First-principles data

crystal & symmetry & experiment & functional & remark & magnetic moment [Bohr magnetons per atom] \\
\hline
V2O(AsO4) & C2/m, no. 12 & - & r²SCAN & - & 0.27 \\
Nb15C8Sb & Cm, no. 8 & - & r²SCAN & - & 0.00 \\
NbBe8Sn3Si4As16 & I-4, no. 82 & - & r²SCAN & the magnetic order is undecided & 0.03 \\
BaNiSi2 & Pmmn, no. 59 & - & r²SCAN & - & 0.00 \\
YHf4N & C2/c, no. 15 & - & r²SCAN & - & 0.00 \\
PdAg6 & R-3m & - & PBEsol & - & 0.00 \\
NiHfTe2 & Cmce & - & r2SCAN+rVV10 & - & 0.00 \\
ordered Mg0.75Zn0.25Se & I-42m, no. 121 & - & r²SCAN & - & 0.00 \\
Sr2Co3O8 & R-3m, no. 166 & - & r²SCAN & the magnetic order is undecided & 0.00 \\
Gd2Pt & Pnma, no. 62 & - & r²SCAN & the magnetic order is undecided & 5.08 \\
SmMn2Ge2 & I4/mmm, no. 139 & saturation moment per atom 0.74 μB (tetragonal ThCr2Si2-type, FM-2, single crystal, 2 K, vibrating sample magnetometry) & r²SCAN & 4f moments left out & 0.00 \\
RePt2 & Immm, no. 71 & - & r²SCAN & - & 0.00 \\
calcium zirconium trioxide (CaZrO3) & R-3, no. 148 & - & r²SCAN & - & 0.00 \\
TcRhAl2 & Fm-3m & - & r²SCAN & the magnetic order is undecided & 0.00 \\
Zn8InTi7F48 & R-3, no. 148 & - & r2SCAN0 & the magnetic order is undecided & 0.02 \\
Ca4B6O13 & I-43m, no. 217 & - & r²SCAN & - & 0.00 \\
Dy2Ni2Tl & Cmmm, no. 65 & - & r²SCAN & 4f moments left out & 0.00 \\
Ba8Zn7Tc(CO3)8F16 & P-6 & - & r²SCAN & - & 0.08 \\
Zn16Ti7GeO32 & C2/m, no. 12 & - & r2SCANh & - & 0.00 \\
V7Ga & I4/mmm, no. 139 & - & PBEsol & - & 0.00 \\
Zr10Al3Sb3 & P-62m, no. 189 & - & PBEsol & - & 0.00 \\
LaZr4Se8 & R-3m & - & r²SCAN & - & 0.00 \\
Ba2CdAs2 & Cmc21, no. 36 & - & optB86b-vdW & - & 0.00 \\
Ag2HgSnTe3S & Cm & - & r2SCAN+rVV10 & - & 0.00 \\